Calculated properties

- MnP-type PdSn(100), 6.1 Å film: DFT (PBEsol) WF 4.3 eV
- NaLiCu2O4 in P-1: SevenNet-l3i5 (machine-learned potential) Voigt–Reuss–Hill shear modulus 31.33 GPa, Young's modulus E in the Hill approximation 81.35 GPa, frequency of the highest optical mode at Γ in the computed cell 610.9 cm-1, excess enthalpy over a mechanical mixture of C2/m NaCuO2 and C2/m LiCuO2 20.82 meV atom⁻¹, Poisson's ratio (Voigt–Reuss–Hill average) 0.298, speed of sound (longitudinal, polycrystalline) 5.101 km/s
- 1T-HfS2 in P-3m1, sheet, 2 layers: PBE0@PBE ionization energy 7.2 eV
- Ni6SiSe2(100) in I4mm, 7.1 Å film: DFT (PBEsol) mean density of states in a window of roughly ±0.2 eV centred on EF 0.875 states/eV per atom
- GaAlNP(11-20) in P3m1, 7.0 Å film: DFT-LDA (remark: doubtful: it includes the strain energy of another functional's geometry) specific surface energy 0.7 J m-2
- Ru in Fm-3m, (111) surface, 10.9 Å film: EAM (force field) specific surface energy 2.7 J m-2
- ordered In0.6Al0.4As(11-20) in R3m, 6.3 Å film: DFT (r2SCAN) E_vac − E_CBM 4.6 eV
- tetragonal Pt2Si(100), 7.9 Å film: DFT (PBE) (remark: doubtful) mean density of states in a window of roughly ±0.2 eV centred on EF 0.545 states/eV per atom
- ZrCl3 in P6_3/mcm, W substitutional on Zr, 1 in 6: DFT (PBE) mean density of states in a window of roughly ±0.4 eV centred on EF 0.390 states/eV per atom
- ordered Ta0.5Nb0.5Sb in Imm2, W substitutional on Ta, 11.1% W: DFT (PBEsol) a 3.693 Å, b-axis length 3.704 Å, unit-cell parameter c 12.04 Å, mean dopant–neighbour distance over the 6 closest atoms 2.755 Å, relative change in volume per atom -0.439 %
- K2TaNbO6 in Pm, neutral missing O atom (site 1 of 5), 30-atom cell: DFT (PBEsol) (remark: doubtful: the moment doesn't fit the electron count, so bands are partly filled on this k-mesh) M_tot per cell 0.755 Bohr magnetons, maximum local spin moment 0.033 Bohr magnetons
- alpha-LaC2(100), 3.9 Å film: MACE-MPA-0 (machine-learned potential) specific surface energy 1.1 J m-2
- zinc-blende InAs(110), 10.9 Å film: DFT (PBE) specific surface energy 0.5 J m-2 [observed: surface energy 0.43 J/m² (single crystal, (110) face, indentation)]
- HfVN2 in P3m1, neutral missing vanadium atom, under +2.4% of biaxial strain in the (0001) plane, 36-atom cell: DFT (PBEsol) mean density of states in a window of roughly ±0.4 eV centred on EF 0.432 states/eV per atom
- YScAl4N6 in Pm: DFT (PBEsol) density 4.533 g/cm^3, mean nearest-neighbour (NN) spacing 2.091 Å, a 5.261 Å, b-axis length 3.047 Å, unit-cell parameter c 7.446 Å, angle between the a and c axes of the conventional cell 90.16 °
- Ge2SeS in Pm: DFT-LDA calculated E_gap 0.2 eV [observed: Ge2SeS (alloy, Pnma): band gap 1.38 eV (polarised absorption and photoreflectance)]
- Li2Fe2CS in P4mm, N substituting for C, 1 in 4: RPBE (remark: doubtful) mean density of states in a window of roughly ±0.4 eV centred on EF 0.422 states/eV per atom
- NaAg2 in Fd-3m, W substitutional on Na, 1 in 8: DFT (PBEsol) (remark: doubtful: it includes the strain energy of another functional's geometry) substitutional energy 5.5 eV
- MgCd3ZnTe5 in Cm, Bi substitutional on Te (next to 1 Cd and 3 Mg), 1 in 15: DFT (PBEsol) a 7.821 Å, b-axis length 4.519 Å, unit-cell parameter c 18.80 Å, mean dopant–neighbour distance over the 4 closest atoms 2.811 Å, relative change in volume per atom 0.404 %
- TiMo2 in Fmmm, (010) surface, 9.1 Å film: DFT (PBE) mean density of states in a window of roughly ±0.2 eV centred on EF 1.112 states/eV per atom
- L12 AuCu3 in Pm-3m: DFT (PBE) (remark: doubtful) average vF 8.294 10⁵ m/s
- NbSSe in P-3m1, W substitutional on Nb, 1 in 8: DFT-LDA (remark: doubtful: it includes the strain energy of another functional's geometry) substitutional energy 1.1 eV
- ordered InSe0.5S0.5 in P-6m2: PBE+D3(BJ) a 3.946 Å, unit-cell parameter c 16.28 Å
- Zn4Se2TeS in I-42m: Stillinger-Weber (force field) Voigt–Reuss–Hill shear modulus 33.49 GPa, Young's modulus E in the Hill approximation 87.61 GPa, frequency of the highest optical mode at Γ in the computed cell 419.3 cm-1, excess enthalpy over a mechanical mixture of P-4m2 Zn2SeTe and P-4m2 Zn2SeS 6.957 meV atom⁻¹, Poisson's ratio (Voigt–Reuss–Hill average) 0.308, speed of sound (longitudinal, polycrystalline) 4.860 km/s
- 2H beta-GaSe: r2SCAN+D3(BJ) calculated lowest direct bandgap 1.443 eV [observed: smallest direct gap 1.97 eV (powder, diffuse reflectance)]
- β-TaNO: DFT (r2SCAN) a 4.979 Å, b-axis length 5.043 Å, unit-cell parameter c 5.196 Å, density 10.89 g/cm^3, mean nearest-neighbour (NN) spacing 2.026 Å, angle between the a and c axes of the conventional cell 99.58 ° [observed: a = 4.967, b = 5.035, c = 5.183 Å (baddeleyite (monoclinic), 300 K, powder XRD, on the paper's own axes)]
- In5Ga3P3Sb5 in Pm: DFT (PBEsol) ΔHf -0.1 eV atom⁻¹
- In2PBr in Pmn21, (100) surface, 4.1 Å film: DFT (PBEsol) E_vac − E_CBM 4.4 eV
- MgZnSSe(11-20) in P3m1, 7.9 Å film: PBE0@PBE calculated E_gap 4.4 eV
- GaAl2B3N6 in Cm, neutral missing B atom (site 3 of 3), 36-atom cell, from the pure elements: DFT (PBEsol) defect formation enthalpy ΔHf 5.9 eV
- Ti2Te2P in R-3m: r2SCAN+rVV10 mean density of states in a window of roughly ±0.2 eV centred on EF 0.410 states/eV per atom
- Bi2Sb2S3Te3, Pb substitutional on Sb (6-fold site) in a sheet, 1 in 4: DFT (PBE) (remark: doubtful) WF 6.0 eV